Within SevenNet-0 (machine-learned potential), AgTeO3 in P21/m is found to have a polycrystalline shear modulus in the Voigt-Reuss-Hill approximation of 26.03 GPa, a polycrystalline Young's modulus (Hill) of 67.28 GPa, a Poisson's ratio (Hill) of 0.292, a longitudinal sound velocity vl (polycrystalline) of 3.682 km s⁻¹, a speed of sound (shear waves, polycrystal) of 1.995 km s⁻¹ and an elastic Debye temperature θD of 272.4 K. fct CoPt (+3% biaxial strain in the (001) plane) was studied in GGA-PBEsol (remark: doubtful), where its E_MAE (easy axis > 0) equals 0.186 meV/atom and its magnetocrystalline anisotropy constant K (K > 0 for an easy axis) equals 2.248 MJ/m³. When unstrained CoPt (P4/mmm) is measured, the magnetic anisotropy constant is 4.9 MJ/m³. Pb2SSe in P4/mmm was studied in GGA-PBEsol, where its total energy with respect to the Pmn21 structure equals 1.21 meV/atom. YSc2Au3 in P4/mmm was studied in GGA-PBEsol (remark: doubtful: two programs disagree under PBEsol), where its refractive index at 589 nm equals 1.355 and its refractive index at 193 nm equals 1.413. Within GGA-PBEsol, C13H11Br2N2Sb in Cm (remark: without LO-TO splitting) is found to have an ω_max(Γ) of 3115 cm^-1. Within GGA-PBEsol, SrCu3InO4 in Ama2 is found to have a heat of formation of -1.08 eV/atom. Within EAM (force field), TaPt3 in Pm-3m (+2% biaxial strain in the (110) plane, other dimensions held) is found to have an E_strain of 14.21 meV/atom and a mean in-plane stress (negative in compression) of 6.668 GPa. Within GGA-PBEsol, RhPt7 in Fm-3m is found to have a mean atomic volume of 14.8 A^3/atom. Within r²SCAN, HfMnCoPt in Pmmm (+1% biaxial strain in the (001) plane, other dimensions held) is found to have a density of states within about 0.2 eV of the Fermi energy of 0.441 states/eV per atom, a mean Fermi speed of 4.149 10⁵ m/s, a spin polarisation near the Fermi level of -63.53 % and a highest spin moment of any atom of 3.629 μ_B. MoCo2Ni in P4/mmm was studied in vdW-DF-C09, where its heat of formation equals -0.05 eV/atom. Within OFR2, TaAu5 in P4/mmm (-0.75% uniaxial strain along [100]) is found to have a density of states within about 0.2 eV of the Fermi energy of 0.451 states/eV per atom, an E_strain of 0.357 meV/atom and a stress along the uniaxial loading direction (positive for tension) of -0.676 GPa. Within r²SCAN, CaLaGdCu6 in P6/mmm is found to have a bulk elastic modulus of 69 GPa. CdHg4S3Te2 in Imm2 was studied in mBEEF, where its heat of formation equals -0.26 eV/atom. Ca2AgSbS4 in Imma (Imma order with 62% unlike pairs) was studied in LDA (VWN), where its density of states within about 0.4 eV of the Fermi energy equals 0.317 states/eV per atom. Ni2PdAl in P4/mmm was studied in OFR2, where its mean atomic volume equals 12.1 A^3/atom. Lu2ZnNi2 in Immm was studied in PET-OMat-S (machine-learned potential), where its mean atomic volume equals 17.5 A^3/atom. Ir8Ni in I4/mmm (-1% biaxial strain in the (110) plane) was studied in GFN1-xTB (tight binding), where its mean atomic volume equals 15.0 A^3/atom. V5Se2 in I4/mmm was studied in HSE06+D3(BJ), where its mean atomic volume equals 14.0 A^3/atom. Hf6AlGaP in P-6 was studied in MACE-MPA-0 (machine-learned potential), where its bulk elastic modulus equals 127 GPa. Ir3PtCu2 in P4mm was studied in GGA-PBEsol, where its calculated band-gap energy equals 0.00 eV. LiBiO2 in P4/nmm was studied in DFT-LDA, where its me* equals 0.18 m₀. Within MS2, HfW3N4 in C2/m is found to have a density of states within about 0.2 eV of the Fermi energy of 0.382 states/eV per atom. PdNi5Te6Se2 in R3m (at 0.5 GPa) was studied in r²SCAN, where its calculated band-gap energy equals 0.00 eV. strontium peroxide (SrO2) in Pnma (+1.6% biaxial strain in the (001) plane, other dimensions held) was studied in GGA-PBEsol, where its average nearest-neighbor distance equals 1.832 Å, its d_min(O–first shell) equals 1.490 Å and its longest O bond length in the first coordination shell equals 1.490 Å. Within HSE, La8Sb3As2S3 in C2/m (+1% uniaxial strain along [001]) is found to have a calculated band-gap energy of 0.00 eV. Au6Pd2Sn3Sb in Pmm2 (on the lattice of Ni6Pd2Sn3Sb) was studied in GGA-PBEsol, where its density of states within about 0.4 eV of the Fermi energy equals 0.350 states/eV per atom. Within GGA-PBEsol, TiReFe4 in F-43m (on the lattice of TiMnFe4) is found to have a density of states within about 0.2 eV of the Fermi energy of 1.490 states/eV per atom, a spin polarisation near the Fermi level of 7.56 % and a highest spin moment of any atom of 1.202 μ_B. Within optB88-vdW, NaCaCoH6 in F-43m is found to have a me* of 0.71 m₀. Within HSE, Na3MnCl5 in I4/mcm is found to have a net magnetization of 0.56 μB per atom. Within r²SCAN, TiCo2Ni in I-4m2 (remark: doubtful) is found to have a mean atomic volume of 11.7 A^3/atom. Within optB88-vdW, MnV2S6 in C2/m (remark: doubtful: it includes the strain energy of another functional's geometry) is found to have a heat of formation of -1.13 eV/atom. Within HSE, Ti3Ru3IrPt2Sn3 in Imm2 (remark: doubtful: the average over energy may be far from the value at the Fermi level itself, and can even change the other way) is found to have a density of states within about 0.4 eV of the Fermi energy of 0.226 states/eV per atom.